First-principles data

- calcium iridate (R-3): DFT (r2SCAN) (remark: the magnetic order is undecided) largest atomic moment 0.45 μB, magnetisation 0.00 T, size of the spin polarisation at Fermi level 0.00 %, lead of parallel spins over the best other order -1 meV per magnetic atom [measured: CaIrO3 (Cmcm): saturation moment per atom = 0.008 μB (polycrystal, 5 K, SQUID magnetometry)]
- V3GaC2 (P6_3/mmc): DFT (r2SCAN) volume 10.8 Å³ per atom
- Li3In3Ga2Nb4O8 (P3): DFT (r2SCAN) net moment 0.00 μB per atom
- YCdAsSe (P-3): r2SCAN+rVV10 calculated least direct gap 1.71 eV
- MgZrRh2 (P4/mmm): DFT (r2SCAN) density 8.17 g/cm³, energy above competing phases 29 meV/atom, cohesive energy 5.39 eV/atom, states at Fermi level 0.30 per eV per atom
- CsSc12Si2Te12 (P2/m): r2SCAN+rVV10 bulk modulus 43 GPa
- Y3GaN2 (P63/mmc): DFT (r2SCAN) shear modulus 75 GPa, Young's modulus 183 GPa
- ordered W0.5Mo0.5NiP2 (P-6m2): DFT (r2SCAN) energy of formation -0.57 eV per atom
- Rh5AgSn2 (P4/mmm): DFT (r2SCAN) density 11.43 g/cm³, energy above competing phases 77 meV/atom, cohesive energy 4.78 eV/atom, states at Fermi level 0.44 per eV per atom
- Ni16TlAl10P2 (P4/mmm): DFT (r2SCAN) density 6.61 g/cm³, cohesive energy 4.64 eV/atom, states at Fermi level 0.561 per eV per atom
- IrGe2 (Cmce), (311) surface: DFT (r2SCAN) work function 4.72 eV
- Ag12Ge6OS12 (P1), interstitial hydrogen (H_i): r2SCAN, against HSE06's band edges defect's donor level, below the conduction-band bottom 0.82 eV, defect's acceptor level, above the valence-band top 1.29 eV, defect's deepest level, from the nearer band edge 0.82 eV, formation energy of interstitial H⁺ at the valence-band top, from H2 gas 0.28 eV
- Li8Th3ZrTe12 (C2), (001) slab, slab: large: the study of adsorption in HSE06+D4 (starting from r2SCAN's structures) adsorption energy of CO by HSE06+D4 -0.88 eV
- ZrTa2PbC2 (P-3m1): DFT (r2SCAN) net moment 0.00 μB per atom
- Cu3TaTe2Se2 (Cmm2): HSEsol net moment 0.00 μB per atom
- ordered Mg0.5Zn0.5Ru4 (P2/m): DFT (r2SCAN) density 10.71 g/cm³, energy above competing phases 60 meV/atom, cohesive energy 5.35 eV/atom, states at Fermi level 0.64 per eV per atom